Computed values

| Formula | Space group | System | Functional | Volume [Å3/atom] | experiment |
|---|---|---|---|---|---|
| Y2Sc4AlN7 | Imm2 | +3% [100] uniaxial strain | PET-OMAD-S (machine-learned potential) | 12.0 | - |
| CdP4 | P21/c | - | LDA | 19.7 | volume = 20.67 Å³/atom (diffraction) |
| W2MoS3Se3 | Cm | ε_biax = +0.8% in the (001) plane | PET-OMat-S+D3(BJ) (machine-learned potential) | 19.0 | - |
| Sr2TiSnO6 | P4/mmm | - | LDA | 12.3 | - |